First-principles data

Formula	Space group	System	Method	Remark	Result	experiment
SnPbGe2Te6	P312, trigonal	(0001)-plane biaxial strain: -0.5%	r²SCAN+rVV10	-	lowest zone-center optical phonon frequency (negative if imaginary) 26.21 cm^-1	-
M-YTaO4	C2/c	-	HSE06	without LO-TO splitting	ω_max(Γ) 831 cm^-1	highest zone-centre phonon = 825 cm⁻¹ (powder, Raman at room temperature)
BaAuGa2Al	I-4m2, tetragonal	-	PBEsol	-	DOS near E_F (about ±0.2 eV) 0.445 states/eV per atom; isotropic shear modulus μ (Hill approximation) 29.36 GPa; Young's modulus (Voigt–Reuss–Hill average) 76.49 GPa; elastic tensor component C11 112.7 GPa; elastic tensor component C12 23.63 GPa; elastic tensor component C13 53.20 GPa	-
HfZrSe2Te2	Cm	-3% biaxial strain in the (100) plane	r²SCAN+D3(BJ)-ATM	-	volume 27.1 A^3/atom	-
YAgSe2	P-3m1, trigonal	-	EV93	-	effective mass of electrons 0.63 m0	-
VAgGa2	P4/mmm, tetragonal	-	PBEsol	-	DOS near E_F (about ±0.2 eV) 0.442 states/eV per atom; isotropic shear modulus μ (Hill approximation) 44.90 GPa; Young's modulus (Voigt–Reuss–Hill average) 120.6 GPa; elastic tensor component C11 260.8 GPa; elastic tensor component C12 41.67 GPa; elastic tensor component C13 93.86 GPa	-
ordered BaHf0.75Zr0.25O3	P4/mmm, tetragonal	-	HSE06	-	calculated band-gap energy 4.85 eV	-
NaLiPbGeS4	I-4, tetragonal	-	PBEsol	-	volume 21.5 A^3/atom	-
Pb5SnS4Se2	P-3m1, trigonal	-	SOGGA	-	ΔH_f -0.51 eV per atom	-
CuHg2GaTeS3	Cm, monoclinic	-	HSEsol	-	calculated band-gap energy 0.83 eV	-
ordered Ba0.5Ca0.5As	P-6m2, hexagonal	-	optB88-vdW	-	elastic tensor component C44 26.73 GPa; polycrystalline Poisson's ratio ν (Hill average) 0.258; speed of sound (longitudinal, polycrystalline) 4.132 km s⁻¹; transverse sound velocity v_t of the polycrystalline aggregate 2.359 km s⁻¹; Debye characteristic temperature from elastic data 246.7 K	-
Al4BAs3Sb2	R3m, rhombohedral	under 1 GPa	r2SCAN	-	volume 23.4 A^3/atom	-
Cd2Hg3S3Se2	Imm2	-2.4% biaxial strain in the (001) plane	PBEsol	without LO-TO splitting	ω_max(Γ) 275 cm^-1	-
Ga3AlAs2Sb2	R3m	-2% uniaxial strain along [1-100]	MACE-MPA-0 (machine-learned potential)	-	lowest zone-center optical phonon frequency (negative if imaginary) 40.03 cm^-1	-
CaInVF6	P312, trigonal	-2.25% axial strain in the [0001] direction	HSE06	without LO-TO splitting	ω_max(Γ) 505 cm^-1	-
Cs2KIrH6	Fm-3m, cubic	-	vdW-DF2	-	polycrystalline Poisson's ratio ν (Hill average) 0.276; speed of sound (longitudinal, polycrystalline) 3.139 km s⁻¹; transverse sound velocity v_t of the polycrystalline aggregate 1.746 km s⁻¹; Debye characteristic temperature from elastic data 219.9 K	-
Ca2MgSe3	P-3m1, trigonal	-	r2SCAN	-	bulk modulus B_0 56 GPa	-
ordered K0.5Na0.5AgC2N2	P2/m, monoclinic	-	DD-PBE0	-	calculated band-gap energy 5.97 eV	-
ordered Cd0.75Zn0.25Te	P-4m2, tetragonal	-	PET-OMAD-S (machine-learned potential)	-	bulk modulus B_0 42 GPa	-
ScMoV4	F-43m, cubic	lattice fixed to that of ScMoCr4	PET-OMat-S (machine-learned potential)	without LO-TO splitting	ω_max(Γ) 392 cm^-1	-
Pd3Mg2In	P-3m1, trigonal	-	r2SCAN	-	DOS near E_F (about ±0.4 eV) 0.366 states/eV per atom; mixing enthalpy with respect to Pm-3m PdIn and Pm-3m PdMg -40.92 meV atom⁻¹	-
La4S2TeSeH4	C2/m, monoclinic	-	r²SCAN+D3(BJ)-ATM	-	static dielectric constant ε_0 14.9	-
Zr2N2O	I4/mmm, tetragonal	-	r2SCAN	doubtful	effective mass of electrons 0.37 m0	-
NaBrF2	P63/mmc, hexagonal	-	LDA	doubtful: it includes the strain energy of another functional's geometry	ΔH_f -1.93 eV per atom	-